Simulation summary

rSCAN predicts that 3C-SiC (F-43m) (remark: without LO-TO splitting) has a highest Γ-point phonon frequency of 800 1/cm. When it is measured, the highest zone-centre phonon is 797.5 cm⁻¹ (3C (zinc blende), 292 K, FTIR reflectance).
PET-MAD-S 1.6 (machine-learned potential) predicts that WC-type NbN (+3% uniaxial strain along [1-100]) (remark: without LO-TO splitting) has a highest Γ-point phonon frequency of 522 1/cm.